Simulation summary

compound	space group	case	measured	functional	remark	result
ordered Zr0.5Ti0.5Te2	C2/m	atomically thin sheet, 2-layer	-	rev-vdW-DF2	doubtful: two programs disagree under rev-vdW-DF2	cleavage energy 0.42 J/m2
TaMn5Al4	P4/mmm	-	-	MACE-MPA-0 (machine-learned potential)	without LO-TO splitting	highest zone-center phonon frequency 286 cm-1
Sn6Se2S3	C2	-	-	r2SCAN meta-GGA	-	density of states within about 0.4 eV of the Fermi level 0.272 states/eV per atom
TaNbVW	F-43m	(110) surface, 4.5 Å film	-	r2SCAN meta-GGA	-	surface energy 2.73 J/m2
Ge2HfNi2	P4/nmm	neutral Ni vacancy (4-fold site), 40-atom cell, chemical potentials of the pure elements	-	rev-vdW-DF2	doubtful: it includes the strain energy of another functional's geometry	formation energy 0.83 eV
ordered In0.25Al0.75As0.75Sb0.25	Amm2	neutral Al vacancy (next to 2 As and 2 Sb), 32-site supercell	-	r2SCAN meta-GGA	-	mean outward shift of the defect site's first shell of neighbours -0.232 Å; largest shift of a host atom 0.424 Å
Cl4F2OsRb2	C2/m	neutral Rb vacancy, 36-atom cell, chemical potentials of the pure elements	-	SevenNet-l3i5 (machine-learned potential)	-	formation energy 3.36 eV
(110) CaPRh surface	I41md	10.2 Å thin film	-	r2SCAN meta-GGA	-	mean distance to the nearest neighbour 2.485 Å; distance between the film's outermost nuclei 8.698 Å; shortest distance between two atoms 2.195 Å
Pt3Ni2Au	P4/mmm	(110) surface, 7.7 Å film	-	DFT-LDA	-	work function 5.61 eV
Hf2NbCN2	I4mm	(110) surface, 6.7 Å film	-	r²SCAN+D3(BJ)-ATM+SOC	-	work function 2.72 eV
ScPb2BiO6	P21/c	(010) surface, 8.8 Å film	-	N12	-	electron affinity 4.53 eV
(110) PtRhW surface	I4mm	5.8 Å thin film	-	r2SCAN meta-GGA	-	work function 5.03 eV
Al3CuGe2Zr3	P-62m	-	-	DFT-LDA	-	density of states within about 0.4 eV of the Fermi level 0.381 states/eV per atom
AgBa2	P31m	neutral Ba vacancy (4-fold site), Ba-rich case, periodic cell with 27 atoms	-	DFT (PBEsol)	-	formation energy 0.60 eV
(101) CuIn4Ni surface	P4/mmm	10.7 Å thin film	-	DFT (PBEsol)	-	work function 4.06 eV
Ge2Pt4Sr3	C2/m	-	-	HSE06 hybrid DFT	-	density of states within about 0.2 eV of the Fermi level 0.338 states/eV per atom
Al3Hf3Rh2	P-62m	-	-	r2SCAN meta-GGA	-	lattice constant a 7.142 Å; lattice constant c 3.250 Å
α-ruthenium tetraphosphide	-	-	RuP4 (P-1): volume 15.44 Å³/atom (diffraction)	PET-MAD-S 1.6 (machine-learned potential)	-	volume 15.7 Å³/atom
Al3Co3TiW	P-4m2	neutral W on the Co site (next to 4 Al, 4 Co and 4 W), 32-site supercell	-	r2SCAN meta-GGA	-	mean outward shift of the defect site's first shell of neighbours 0.056 Å; largest shift of a host atom 0.144 Å
zirconium(IV) telluride (ZrTe2)	C2/m	-	-	vdW-DF3-opt2	-	volume 26.5 Å³/atom
Ca6SeTe5	C2/m	-	-	DFT (PBEsol)	-	volume 30.2 Å³/atom
A15 Nb3Pt	-	Zn on the Pt site, 1/8 substitution	-	DFT (PBEsol)	-	substitution energy 1.32 eV
(101) AlCoTa4 surface	P4/mcc	7.8 Å thin film	-	HSE06 hybrid DFT	doubtful: it includes the strain energy of another functional's geometry	surface energy 2.84 J/m2
arsenic monoselenide (AsSe)	Fm-3m	-	AsSe (monoclinic, P21/c): density 4.811 g/cm³	r2SCAN meta-GGA	-	lattice constant a 5.552 Å; density 5.973 g/cm³; mean distance to the nearest neighbour 2.776 Å; mean distance from Se to its 6 nearest neighbours 2.776 Å
cesium lead iodide dibromide (CsPbIBr2)	Pmn21	-	-	PET-MAD-S 1.6 (machine-learned potential)	-	transverse speed of sound in a polycrystal 1.113 km/s; elastic Debye temperature 107.2 K
potassium trifluoromanganate (KMnF3)	P21/m	(001) face, 8.8 Å thin film	-	r2SCAN meta-GGA	not the ground state; doubtful: it includes the strain energy of another functional's geometry	surface energy 0.55 J/m2
(311) L12 Pt3Sn surface	-	6.0 Å thin film	-	DFT-LDA	-	density of states within about 0.2 eV of the Fermi level 0.688 states/eV per atom
(11-20) Al4IrNi2Rh surface	R-3m	8.3 Å thin film	-	r2SCAN meta-GGA	-	mean distance to the nearest neighbour 2.486 Å; distance between the film's outermost nuclei 6.432 Å; shortest distance between two atoms 2.428 Å
W2Mo2RuRhCo10	Imm2	-	-	PET-OMat-S (machine-learned potential)	-	shear modulus (Hill average) 127.1 GPa; Young's modulus (Hill average) 325.2 GPa; highest zone-centre vibration of the computed cell 290.8 cm⁻¹; energy of mixing from WMoRhCo5 and WMoRuCo5 in the Amm2 structure -0.075 meV/atom; Poisson's ratio (Hill average) 0.279; longitudinal speed of sound in a polycrystal 5.962 km/s
Al2As5Ga4P	Pm	neutral Ga vacancy (site 2 of 4), 24-site supercell	-	DFT (PBEsol)	doubtful	net spin moment of the cell 0.170 μB; largest spin moment on one atom 0.026 μB
BaO2Rb2	C2/m	N on the O site, 1/14 substitution	-	DFT (PBEsol)	doubtful: the moment doesn't fit the electron count, so bands are partly filled on this k-mesh	net spin moment of the cell 1.167 μB; largest spin moment on one atom 1.373 μB
Mg2Hf3ZrIn2	Fmmm	-	-	DFT (PBEsol)	-	bulk modulus 92 GPa